compound	symmetry	system	experiment	functional	remark	result
MgO4Zn3	P3m1, #156	O_i^0, 32-atom supercell	MgO4Zn3 (alloy, P63mc): band gap 3.83 eV (film, optical absorption)	HSE06@PBE	-	computed widest gap near the Fermi level 3.174 eV; computed gap between filled and empty levels 3.174 eV
B20 osmium monosilicide (001) surface	-	9.6 Å thin film	-	DFT-r2SCAN	-	surface energy 2.92 J/m2
rhombohedral molybdenum diselenide	-	nanosheet, 2 monolayers	-	rVV10	doubtful	mean electron mass 0.58 m_e
cubic perovskite rubidium cadmium trifluoride	-	V_Cd^0, 40-atom supercell	-	DFT-r2SCAN	-	mean outward shift of the defect site's first shell of neighbours 0.125 Å; largest shift of a host atom 0.256 Å
TaW (100) surface	Cmmm, #65	4.9 Å thin film	-	DFT-r2SCAN	-	work function 3.68 eV
C5Hf2NbTi2 (010) surface	Imm2, #44	6.7 Å thin film	-	DFT-PBEsol	-	surface energy 1.81 J/m2
elpasolite (dipotassium sodium hexafluoroaluminate)	-	Zn_Na, 1-in-4 replacement	-	DFT-r2SCAN	-	substitution energy 4.82 eV
alpha-tin(II) sulfide (010) surface	Pnma, #62	8.0 Å thin film	SnS (Pnma): electron affinity 3.65 eV (single crystal, 300 K, XPS and IPES)	PBE+rVV10L	-	electron affinity 4.05 eV
Al2CTe (11-20) surface	R3m, #160	9.2 Å thin film	-	DFT-PBE	-	electron affinity 3.95 eV
Ga2InSe3	P3m1, #156	V_Ga^0 (site 1 of 4), 36-atom host supercell, chemical potentials taken from the elemental phases	-	PET-OMat-S (machine-learned potential)	doubtful: it includes the strain energy of another functional's geometry	defect formation energy 2.37 eV
zinc silicon nitride	Cm, #8	Au_Zn, +3% biaxial strain in the (11-20) plane (indexed on the ordered cell), 25% Au doping	-	DFT-PBE	doubtful: the moment doesn't fit the electron count, so bands are partly filled on this k-mesh	computed widest gap near the Fermi level 0.415 eV; computed gap between filled and empty levels 0.000 eV
beta-trilithium phosphate	-	F_O (site 2 of 3), 1-in-16 replacement	-	SevenNet-l3i5 (machine-learned potential)	-	substitution energy 1.39 eV
Co2GeMn	Fm-3m, #225	V_Co^0, 32-atom supercell	-	DFT-PBE	-	mean outward shift of the defect site's first shell of neighbours -0.091 Å; largest shift of a host atom 0.111 Å
CSi3 (11-20) surface	P3m1, #156	10.1 Å thin film	-	DFT-PBE	-	density of states within about 0.2 eV of the Fermi level 0.174 states/eV per atom
Mo3S4Se4W	P3m1, #156	V_S^0 (site 3 of 4), 36-atom host supercell, chemical potentials taken from the elemental phases	-	PBE+D3(BJ)	-	defect formation energy 3.41 eV
AgCo (11-20) surface	P-6m2, #187	9.3 Å thin film	-	DFT-PBEsol	-	net moment 0.87 μB/atom